ordered AlP0.8As0.2 [#44] by GGA-PBE -> unit-cell parameter a 3.927 angstrom, lattice parameter b 19.63 angstrom, c-axis length 5.547 angstrom, ρ_calc 2.593 g cm⁻³, mean nearest-neighbour (NN) spacing 2.393 angstrom
cubic silver oxide [#224] by HSE06 hybrid DFT -> calculated direct band gap 1.120 eV; vs experiment: band gap = 1.2 eV
GaSe [P63/mmc], +1% biaxial strain in the (11-20) plane by DFT-LDA -> V/N 20.0 Å³ per atom; vs experiment: unstrained GaSe (P-6m2): volume = 24.14 Å³/atom (diffraction)
ordered In0.25Ga0.75Te0.25Se0.75 [#156] by r2SCAN+D3(BJ)-ATM (remark: doubtful) -> mean electronic dielectric constant ε∞ 7.447
CdZnGa4O8 [F-43m], -2.4% biaxial strain in the (110) plane by DFT-LDA (remark: doubtful) -> mh* (harmonic average over directions) 1.816 mₑ
In6P5As [#21], -1.6% biaxial strain in the (001) plane by GGA-PBE -> unit-cell parameter a 5.900 angstrom, lattice parameter b 17.70 angstrom, c-axis length 6.097 angstrom, ρ_calc 4.793 g cm⁻³, mean nearest-neighbour (NN) spacing 2.576 angstrom, shortest In nearest-neighbour distance 2.569 angstrom
HfTaNb2N4 [P2/m], at 10 GPa by r2SCAN meta-GGA -> unit-cell parameter a 5.373 angstrom, lattice parameter b 3.108 angstrom, c-axis length 5.385 angstrom, ρ_calc 11.77 g cm⁻³, mean nearest-neighbour (NN) spacing 2.180 angstrom, shortest Hf nearest-neighbour distance 2.177 angstrom
beryllium sulfate (BeSO4) [#82], -3% uniaxial strain along [110] by GGA-PBEsol -> energy difference ΔE with respect to the unstrained lattice 2.350 meV atom⁻¹, uniaxial tensile stress (negative in compression) -1.593 GPa
cubic SrTiO3 [Pm-3m], -1.5% uniaxial strain along [111] by GW (G0W0@PBE) -> calculated bandgap 3.16 eV; vs experiment: unstrained SrTiO3 (perovskite, Pm-3m): band gap = 3.25 eV (ellipsometry)
Fe [Fm-3m] by r2SCAN+rVV10 (remark: doubtful) -> density of states within about 0.2 eV of the Fermi energy 1.577 states/eV per atom, average vF 3.821 10⁵ m/s, Hill-averaged shear modulus GH 188.5 GPa, Hill-averaged Young's modulus 473.2 GPa, C11 464.0 GPa, C12 251.2 GPa; vs experiment: Fe (Im-3m): shear modulus = 82 GPa (polycrystal, electrolytic), Young's modulus = 210 GPa (welded)
antimony (Sb) [#166] by vdW-DF -> V/N 32.4 Å³ per atom; vs experiment: Sb (Pm-3m): volume = 31.55 Å³/atom (diffraction)
In2GaN3 [#156] by PBE0@PBE -> calculated bandgap 1.73 eV